Computed values

formula, symmetry, system, measured, method, remark, result
hydrogenated a-SiCN containing 39 atom % H (Si36N22C28H54 supercell), -, "reaction Si-N + NH3 → Si-NH2 + H-N of one molecule with one Si-N bond, at one 1.79 Å bond picked for a low product, with the attacked Si bonded to 4 N, and the leaving N to 3 Si at angles of 112° and 127° to the bond, with the molecule beside it, before it reacts", -, r2SCAN+rVV10, the glass is a bond-switching model, distance from the attacked Si to the leaving N 1.80 Å; distance from the attacked Si to the molecule's N 3.36 Å; distance from the molecule's N to the transferred H 1.02 Å; distance from the leaving N to the transferred H 5.04 Å
cubic SZn, F-43m, "(111) CTB, a rotation twin, repeated every 34 Å", -, HSE06 on r2SCAN geometries, not checked against measurements; a shift away from the gap comes only from the repetition, calculated band gap narrowing -0.005 eV; valence band edge relative to the perfect crystal's 0.003 eV; conduction band edge relative to the perfect crystal's 0.007 eV
HCOO on EtCp-precovered Ru(0001) (1.3 EtCp/nm²), -, 1.59 nm² cell, -, r2SCAN+rVV10//rev-vdW-DF2, the same calculation in rev-vdW-DF2 missed its lab check on clean surfaces; the clean surface's cell may differ in width, change in adsorption energy from the clean surface (positive if weaker) -0.10 eV
single Pd-for-Sc substitution 4.9 Å under the mixed Al–Sc termination of Al3Sc(111), -, -, -, BEEF-vdW on rescaled rev-vdW-DF2 geometries, the same calculation in rev-vdW-DF2 missed its lab check on pure metals, "substitution energy (Pd taken from solid Pd, Sc returned to solid Sc) 1.24 eV"
Pt2Mo-type Ni2V, Immm, axes a < b < c, "a = 2.559, b = 3.549, c = 7.641 Å (diffraction, on the paper's own axes)", RPBE, -, lattice constant a 2.561 Å; lattice constant b 3.585 Å; lattice constant c 7.684 Å
free-standing (001) slab of polar orthorhombic (Pca21) ZrO2 with 8 cation layers, -, "polar axis c, bare, faces named by its polarization as cut", -, HSE06 on r2SCAN+rVV10 geometries, not checked against measurements, energy of the crystal that it was cut from relative to the bulk monoclinic (P21/c) phase 62.7 meV per cation
amorphous SiO2 with 4.1×10¹⁴ OH/cm², -, "reaction [C4H7O2]* + HfCp(NMe2)3 → NMe2* + [C4H7O2]Hf(C5H5)(NMe2)2 (HfCp(NMe2)3 = (cyclopentadienyl)tris(dimethylamido)hafnium) at a full inhibitor layer of butanoic acid (bound by nPrCOOH + OH* → C4H7O2* + H2O; 3.4 per nm²), 1.45 nm² cell", -, rev-vdW-DF2//r2SCAN+rVV10, "not checked against measurements; from a constrained structure, not a true saddle; one patch of a glass that a learned potential made; the slab has a lower form", transition-state energy (relative to the separated reactants) 1.47 eV; activation barrier (from the adsorbed state) 2.26 eV
Cu, Fm-3m, Li on Cu's site at the extrinsic stacking fault on (111), -, DFT-r2SCAN, this method missed its lab check, change in the fault energy per 1% of sites (estimated for a dilute random solution) -1.2 mJ/m²